Calculated properties

Crystal	Symmetry	System	experimental value	Theory	Remark	Result
CaCuF4	I4/mcm, no. 140	O_{F}, 1/16 substitution	-	LDA+U	-	M_tot per cell 3 Bohr magnetons; maximum site-projected spin moment 0.841 Bohr magnetons
HfNb2CN2	Imm2	-	-	GGA-PBEsol	-	formation enthalpy -1.29 eV atom⁻¹
GeSb(0 0 1) slab	Fm-3m, no. 225	t_film = 8.6 Å	-	optB88-vdW	doubtful: it includes the strain energy of another functional's geometry	surface energy 0.47 J/m2
SiO2	I41/amd	-	SiO2 (P42/mnm): optical gap = 8.75 eV (single crystal, 290 K, optical absorption threshold)	GGA-PBE	-	calculated direct gap Eg,dir 6.420 eV
TiGeO4(1 0 0) slab	Cmmm, no. 65	t_film = 6.4 Å	-	RPBE	doubtful: it includes the strain energy of another functional's geometry	surface energy 0.08 J/m2
stannite-type Cu2HgSnSe4	-	Mn_{Cu}, 25% Mn substitution	undoped Cu2HgSnSe4 (tetragonal, I-42m): band gap = 0.17 eV	HSE	doubtful: the moment doesn't fit the electron count, so bands are partly filled on this k-mesh	calculated width of the largest electronic gap close to EF 0.227 eV; calculated energy of the lowest unoccupied state relative to the highest occupied state 0.000 eV; M_tot per cell 4.75 Bohr magnetons; maximum site-projected spin moment 4.441 Bohr magnetons
Li4MnVCo2P4	I-42m, no. 121	-	-	revPBE	-	magnetization M 0.18 μ_B/atom
Hf2ZrSe3Te3	P3m1, no. 156	-	-	DFT-LDA	doubtful: it includes the strain energy of another functional's geometry	formation enthalpy -1.07 eV atom⁻¹
LaMnAs	P4/nmm	(100) surface, 6.0 Å film	-	r2SCAN+rVV10	-	calculated VBM–CBM gap 0.00 eV
antifluorite K2S(1 1 1) slab	-	t_film = 8.5 Å	-	MACE-MPA-0 (machine-learned potential)	-	surface energy 0.19 J/m2
ScGaAl2P4(1 1 0) slab	P4/mmm, no. 123	t_film = 12.9 Å	-	DFT-LDA	doubtful: it includes the strain energy of another functional's geometry	surface energy 0.77 J/m2
Hg2AsI	R3m	-	-	GGA-PBE	-	density of states N(E) averaged over approximately EF ± 0.2 eV 0.053 states/eV per atom
Hg2Mg3ZnSe6	P1, no. 1	-	-	RPBE	-	mean atomic volume 29.0 A^3/atom
HfZrSi2O8	Pm, no. 6	-	-	r2SCAN+D3(BJ)	doubtful	reciprocal of the direction-averaged inverse hole effective mass 3.791 m_0
GeSiN2O	Cm, no. 8	-	-	GGA-PBE	doubtful	reciprocal of the direction-averaged inverse hole effective mass 2.774 m_0
4H-SiC(10-10) slab	P6_3mc, no. 186	hydrogen-terminated film, 8.0 Å thick	bulk SiC (cubic, F-43m): smallest direct gap = 6.0 eV (300 K)	GGA-PBE	-	calculated direct gap Eg,dir 2.743 eV